Simulation summary

We ran MACE-MPA-0 (machine-learned potential) on Sr2SnS4 (space group Ama2) (+2.4% biaxial strain in the (010) plane) and found that its volume is 28 Å³ per atom. As measured, unstrained Sr2SnS4 (Ama2) has a volume of 26.61 Å³/atom (diffraction).
When Ca2In (space group Pnma) is calculated with DFT-r2SCAN, the volume is 32 Å³ per atom. In experiments on it, the volume is 32.53 Å³/atom (diffraction).
We ran DFT-PBEsol on Mg2HfZrO6 (space group P4/mmm) and found that its volume is 13 Å³ per atom.
We ran AM05 on LiBiF6 (space group #148) and found that its volume is 13 Å³ per atom. As measured, it has a volume of 13.55 Å³/atom (diffraction).